CuNbO₃ (C2/m, monoclinic) by HSE06 => cell volume per atom 14 A^3/atom [observed: volume = 13.54 Å³/atom (diffraction)]